Calculated properties

| formula | symmetry | case | measured | method | remark | result |
|---|---|---|---|---|---|---|
| BiMoN3 | Ama2 | +2% strain applied along the [100] axis | - | DFT-r2SCAN | - | calculated E_gap 0.9 eV |
| Cu2ZnGeTe3Se | Cm | P1 order with 50% unlike pairs | - | SevenNet-l3i5 (machine-learned potential) | - | configurational energy relative to the ordered Cm structure containing 50% unlike pairs 0.000 meV/atom |
| BaAu5 | P6/mmm | - | - | DFT (LDA) | doubtful | density of states within about 0.2 eV of the Fermi energy 0.436 states/eV per atom |
| Fe3Al2Ga | P-3m1 | - | - | DFT-PBEsol | - | G_H 102.5 GPa; Hill-averaged Young's modulus 261.1 GPa; single-crystal elastic constant C11 361.1 GPa; single-crystal elastic constant C12 122.2 GPa; single-crystal elastic constant C13 91.78 GPa; single-crystal elastic constant C33 393.4 GPa |
| TaW3Ir2 | Cmmm | at the lattice parameters of TaW3Cu2 | - | DFT-PBEsol | - | density of states within about 0.2 eV of the Fermi energy 0.617 states/eV per atom |
| KGaBiH | P3m1 | - | - | DFT-r2SCAN | - | density ρ 5.097 g/cm^3; mean distance to the closest neighbouring atom 2.178 angstrom; lattice parameter a 4.467 angstrom; c-axis length 6.011 angstrom |
| In2ZrF6 | P-31m | P = 3 GPa | - | rev-vdW-DF2 | - | mean atomic volume 18 Å³/atom |
| IrRu7 | Fm-3m | - | - | OFR2 | - | mean atomic volume 14 Å³/atom |
| CuBSSe | Cc | P = 4 GPa | - | DFT-PBEsol | - | mean atomic volume 15 Å³/atom |
| TeSe3O | P1 | +4.5% strain along the [010] axis, no transverse cell relaxation | - | mTASK | doubtful | electron effective mass 0.64 m0 |
| zinc-blende SiGe | F-43m | -1% uniaxial strain along [001] | - | Tersoff (force field) | - | mean atomic volume 21 Å³/atom |
| W3Se3S2Te | Cm | - | - | vdW-DF3-opt1 | - | hole conductivity effective mass (directional harmonic mean) 0.908 m0 |
| CsAsCl6 | F-43m | - | - | DFT-HSE06 | - | bulk modulus B 4 GPa |
| C4H7BrINTe2 | Cc | - | - | MN15-L | - | calculated direct band gap 2.250 eV |
| Sc5Bi4S | I4/mmm | - | - | DFT-r2SCAN | - | single-crystal elastic constant C33 146.1 GPa; single-crystal elastic constant C44 29.85 GPa; ν_H 0.252; longitudinal wave speed c_L in a polycrystal 4.076 km s⁻¹; transverse elastic wave velocity in the polycrystal 2.346 km s⁻¹; Θ_D (elastic) 264.0 K |
| UBi2O6 | P-3m1 | +1% biaxial strain in the (0001) plane | - | DFT-PBEsol | - | strain energy 2.047 meV/atom; mean in-plane normal stress in the tension-positive convention 2.398 GPa |
| monoclinic InTaO4 | - | - | volume 11.98 Å³/atom (diffraction) | MACE-MPA-0 (machine-learned potential) | - | mean atomic volume 13 Å³/atom |
| S | P3_221 | ε_biax = +3% in the (11-20) plane | - | B3LYP | - | calculated direct band gap 3.523 eV |
| BaB2O4 | R3c | +2% strain along the [0001] axis, no transverse cell relaxation | - | DFT-HSE06 | - | calculated direct band gap 6.580 eV |
| ZrCu3S4 | P-43m | -0.5% biaxial strain in the (001) plane | - | rev-vdW-DF2 | - | calculated E_gap 0.0 eV |
| Cu2ZnSnSe3Te | Cm | - | - | SevenNet-l3i5 (machine-learned potential) | - | heat of formation -0.4 eV per atom |
| Sc3Pd2Al3Ga | P-6 | - | - | DFT-r2SCAN | - | mean atomic volume 18 Å³/atom |
| ZrMnIrGe | F-43m | - | - | DFT-PBEsol | - | hole conductivity effective mass (directional harmonic mean) 0.245 m0; G_H 77.25 GPa; Hill-averaged Young's modulus 207.2 GPa; single-crystal elastic constant C11 339.7 GPa; single-crystal elastic constant C12 156.7 GPa |
| cinnabar HgTe | - | -2.4% strain applied along the [0001] axis | unstrained HgTe (zincblende, F-43m): band gap 0.0 eV (298 K, zero-gap, direct) | DFT-HSE06 | - | calculated E_gap 1.3 eV |
| Mg5Ag6Pb | Immm | - | - | DFT-r2SCAN | - | Θ_D (elastic) 230.0 K |
| BeAg2F4 | I-42m | - | - | OFR2 | doubtful | hole conductivity effective mass (directional harmonic mean) 2.274 m0 |
| Ta2VSiC4 | P3m1 | - | - | r2SCAN+rVV10 | doubtful: it includes the strain energy of another functional's geometry | heat of formation -0.1 eV per atom |
| Rb2AgHoF6 | P4/mmm | - | - | SevenNet-0 (machine-learned potential) | - | heat of formation -2.9 eV per atom |
| Ti2Nb3Ru5 | P4/mmm | P = 10 GPa | - | SOGGA | - | mean atomic volume 14 Å³/atom |
| InAl2C | P6_3/mmc | P = 2 GPa | - | PBEsol+D3(BJ) | - | calculated E_gap 0.0 eV |
| C10Br22 | P-1 | - | - | HSE06+D3(BJ) | doubtful: the cells may differ in a second way, such as a distortion that only some of them made, so their differences needn't come from the stated change; without LO-TO splitting | maximum zone-center phonon frequency (no LO-TO splitting) 1608 cm-1 |
| SmScP2 | R-3m | on the lattice of LaScP2 | - | WC | - | net magnetization 1.3 μB per atom |